DFT results

Crystal, Space group, Case, Method, Remark, Result, experiment
Mo4Ru5Al, P4/mmm, applied [100]–[001] shear of +2.25%, r²SCAN, -, mean distance to the nearest neighbour 2.651 Å; shortest distance from Mo to its first shell of neighbours 2.652 Å; longest distance from Mo to its first shell of neighbours 2.826 Å, -
BaSrFe2O6, P4/mmm, -, GGA-PBEsol, -, volume 11.4 Å³/atom, -
Mg3Cd2ZnTe6, P3m1, -, r²SCAN, -, bulk modulus 40 GPa, -
BeO, P42/mnm, -2% strain applied along the [100] axis, Tersoff (force field), doubtful: the cell isn't fully relaxed, "energy relative to the unstrained cell 3.719 meV/atom; uniaxial stress, positive in tension -7.100 GPa", -
Pb2CdO2I2, C2/m, -, vdW-DF-cx, -, volume 24.9 Å³/atom, -
Li3AuTe2, I4132, -, r²SCAN, doubtful, hole mass (harmonic mean over directions) 0.930 m_e, -
Ba2UP2O10, C2/m, -, LDA+U, -, hole mass (harmonic mean over directions) 2.712 m_e, -
Fe3Pt2PdNi2, Pmmm, -, SevenNet-0 (machine-learned potential), doubtful: it relaxed to a cell whose proportions differ from the given one's by over 8%; without LO-TO splitting, highest zone-center phonon frequency 242 cm-1, -
Al5B2P2As5, R3m, -, GGA-PBEsol, doubtful: the gap is so narrow that the bands may be inverted, mean electron effective mass 0.26 m_e, -
La2Ir3CuGa4, P-4m2, -2% equibiaxial strain in (110), GGA-PBEsol, -, volume 18.4 Å³/atom, -
TiCu2, Cmcm, +1.5% strain applied along the [001] axis, HSE, -, calculated band gap 0.00 eV, -
C4H3N3, Pc, +3% strain applied along the [001] axis, HSE06+D3, -, mean electron effective mass 2.74 m_e, -
Ag2Al2STe3, Pc, P1 order with 42% unlike pairs, DFT-LDA, doubtful: it includes the strain energy of another functional's geometry, formation energy -0.36 eV/atom, -
α-CsPbBr3, -, "under uniaxial strain of +1% in the [110] direction, other dimensions fixed", SCAN, -, "hole mass (harmonic mean over directions) 0.170 m_e; energy relative to the unstrained cell -0.165 meV/atom; uniaxial stress, positive in tension 0.325 GPa", unstrained CsPbBr3 (Pnma): hole mass = 0.26 m_e (angle-resolved photoelectron spectroscopy)
rock salt ZnS, Fm-3m, -0.8% equibiaxial strain in (001), r²SCAN, -, "median energy of the optical transitions 5.302 eV; energy relative to the unstrained cell 1.128 meV/atom; mean in-plane stress, positive in tension -1.354 GPa", -
Mo2Cr2C3, C2/m, -0.75% uniaxial strain along [010], r²SCAN, -, "density of states within about 0.2 eV of the Fermi level 0.641 states/eV per atom; energy relative to the unstrained cell 0.615 meV/atom; uniaxial stress, positive in tension -2.666 GPa", -